According to vdW-DF-cx, perovskite samarium chromite has a longitudinal speed of sound of 6.55 km/s, a transverse speed of sound of 3.52 km/s and a Debye temperature of 522 K. At the DFT-PBEsol level, La4InSbS9 (P41212) shows a volume of 24.2 Å³/atom. As measured, it has a volume of 24.90 Å³/atom (293 K, diffraction). According to OFR2, bismuthinite (Bi2S3) (Pnma) has an elastic constant C33 of 66.4 GPa, an elastic constant C44 of 31.9 GPa and an elastic constant C66 of 6.4 GPa. At the r2SCAN+U level, layered lithium cobaltate shows an elastic constant C33 of 246 GPa, an elastic constant C44 of 68.7 GPa and an elastic constant C66 of 150 GPa. According to PBE0, beta-strontium cyanamide (R-3m) has a calculated least direct gap of 6.09 eV. At the DFT (r2SCAN) level, CeRhIn5 intermetallic (P4/mmm) shows a lattice constant a of 4.686 Å and a lattice constant c of 7.530 Å. Experiment gives it a = 4.652, c = 7.544 Å (single crystal, single-crystal X-ray diffraction). According to revTPSS, inverse spinel magnesium ferrite (Imma) has a bulk modulus of 169 GPa. As measured, MgFe2O4 (alloy, Fd-3m) has a bulk modulus of 176.3 GPa (ultrasonics at 300 MPa). At the HSEsol level, almandine garnet Fe3Al2Si3O12 shows a spin moment of Fe of 3.56 μB.